DFT results

- wurtzite GaP (space group P63mc): GGA-PBEsol volume 20.1 Å³ per atom; vs measured: GaP (F-43m): volume = 20.24 Å³/atom (diffraction)
- InAl4P3Sb2 (space group R3m): HSE volume 24.8 Å³ per atom
- AlBr₄Cu (space group C2, #5): LDA volume 26.0 Å³ per atom; vs measured: AlBr4Cu (P-42c): volume = 29.04 Å³/atom (293 K, diffraction)
- Ir₆NiRu (space group Cmmm, #65): GGA-PBEsol volume 13.6 Å³ per atom
- ordered Hf₀.₄Zr₀.₄Ti₀.₂Se₂ (space group Cm, #8): rVV10 volume 25.3 Å³ per atom
- Mn2PtCu (space group F222): r²SCAN+rVV10 (remark: not the ground state) volume 14.0 Å³ per atom
- NbGa (space group I41/amd): PET-OMAD-S (machine-learned potential) volume 16.3 Å³ per atom
- IrNiSb₂Sr (space group P4/nmm, #129): r²SCAN volume 21.7 Å³ per atom
- PdTa₄ (space group P1̄, #2): r²SCAN volume 17.4 Å³ per atom
- NbNi₄Pt (space group F4̄3m, #216): SevenNet-0 (machine-learned potential) volume 12.5 Å³ per atom
- Sc2In2AlGa2N7 (space group Cm): r²SCAN volume 10.9 Å³ per atom
- ordered Mg₀.₅Cd₀.₅Te (space group P4/mmm, #123): LDA volume 26.4 Å³ per atom
- Cl₄Cu₃Li (space group I4̄2m, #121): SOGGA volume 18.7 Å³ per atom
- Ni₅Pr (space group P6/mmm, #191): MACE-MPA-0 (machine-learned potential) volume 14.2 Å³ per atom; vs measured: volume = 14.17 Å³/atom (diffraction)
- Ba3SrPBr5 (space group Imm2): GGA-PBEsol volume 36.8 Å³ per atom
- ordered PbSnSTe₀.₇₅Se₀.₂₅ (space group Cm, #8): GGA-PBEsol volume 27.5 Å³ per atom
- Gd2S3-type O₃Y₂ (space group Pnma, #62): GGA-PBEsol volume 12.5 Å³ per atom; vs measured: O3Y2 (Ia-3): volume = 14.91 Å³/atom (diffraction)
- ordered Ta₀.₇₅Nb₀.₂₅S₂ (space group Immm, #71): HSE volume 20.0 Å³ per atom
- Co₂GeLi (space group P4/mmm, #123): r²SCAN volume 11.0 Å³ per atom; vs measured: Co2GeLi (Fm-3m): volume = 11.41 Å³/atom (diffraction)
- Fe2Pt2Ni3 (space group C2/m): EAM (force field) volume 11.7 Å³ per atom
- Si₂Ta₅V (space group P4̄m2, #115): MS1 volume 15.8 Å³ per atom
- Cu₂MgY (space group Fm3̄m, #225): r²SCAN+D3(BJ)+SOC volume 17.7 Å³ per atom
- CuRb₂S₄V (space group Fddd, #70): r²SCAN volume 26.9 Å³ per atom; vs measured: volume = 26.55 Å³/atom (293 K, diffraction)
- Al₂Y₈Zn (space group C2/m, #12): r²SCAN volume 27.9 Å³ per atom